{"formula": "MgGeAs2", "sg": "I-42d, #122", "xc": "dielectric-dependent hybrid r²SCAN", "calculated band gap with spin-orbit coupling [eV]": 1.71}
{"formula": "CdF2", "sg": "Fm-3m, #225", "xc": "HSE06 hybrid DFT", "calculated band gap with spin-orbit coupling [eV]": 5.22, "measured": "band gap = 8.0 eV (cubic fluorite)"}
{"formula": "AgGaTe2", "sg": "I-42d", "xc": "dielectric-dependent hybrid r²SCAN", "calculated band gap with spin-orbit coupling [eV]": 1.18, "measured": "band gap = 1.32 eV"}
{"formula": "ordered In0.5Ga0.5P", "sg": "P-4m2, #115", "xc": "dielectric-dependent hybrid r²SCAN", "calculated band gap with spin-orbit coupling [eV]": 1.93, "measured": "In0.5Ga0.5P (alloy, F-43m): band gap = 1.9 eV (295 K)"}